DFT results

strained cells' stresses (r2SCAN+rVV10) predicts that InGa2AsTe3 (space group Cm) (temperature: 300, bands: hse06, carriers: holes, doping: 19) has a longitudinal modulus used as AMSET input of 66 GPa.

DD-r2SCANH with spin-orbit coupling predicts that CuScS2 (space group P3m1) has a computed band gap of 1.77 eV. In the lab, it shows a band gap of 2.05 eV (powder, diffuse reflection spectroscopy).

r2SCAN+rVV10 gives Na2BaCu3P3 (space group P-6m2) a volume per atom of 19.6 A^3/atom.

r2SCAN+rVV10 gives WOTeCl6 (space group C2) a net spin moment of 0.00 μB per atom.